Simulation summary

crystal & space group & case & experiment & theory & remark & ionization potential (IP) [eV] \\
\hline
ordered AlTe$_{0.5}$Se$_{0.25}$S$_{0.25}$ & - & As dopant on a S site (As$_{\mathrm{S}}$) in a sheet, 1 in 4 & - & PBE+rVV10L & doubtful & 5.08 \\
(100)-oriented orthorhombic ordered Mg$_{0.5}$Cd$_{0.5}$Se surface & No. 31 & 8.5 Å film & - & HSE06@PBE & - & 6.62 \\
TlI & Cmcm & sheet, 1 layer & TlI (Cmcm): ionisation energy = 5.6 eV (photoelectric emission) & r2SCAN+rVV10 & - & 5.43 \\
Ga2 O3 & - & thin (100)-oriented layer, about 12 Å thick & - & HSE06@PBE & - & 8.32 \\
(111)-oriented cuprite Cu$_{2}$O surface & - & 9.8 Å film & ionisation energy = 5.62 eV (cuprite, simple cubic, (111) face, 300 K, photoemission with 6 eV laser light) & vdW-DF-cx & - & 4.93 \\
(110)-oriented chalcopyrite LiInSe$_{2}$ surface & - & 8.4 Å film & - & revTPSS & - & 6.09 \\
(100)-oriented tetragonal As1 Be1 Li1 surface & No. 129 & 11.2 Å film & - & SCAN & - & 4.33 \\
(100)-oriented orthorhombic H1 In1 O2 surface & No. 31 & 8.3 Å film & - & DFT (PBE) & - & 6.25 \\
monoclinic InSe & No. 12 & two-dimensional crystal, 3 layers & - & PBE+D3 & - & 5.43 \\
As2SSe2 & - & sheet & - & AM05 & doubtful & 5.17 \\
Ga1 Se1 & - & two-dimensional crystal & - & PBE+D3(BJ) & - & 5.82 \\
(11$\bar{2}$0)-oriented trigonal Ge1 Mg2 Se3 surface & No. 164 & 7.9 Å film & - & HSE06 hybrid DFT & - & 5.33 \\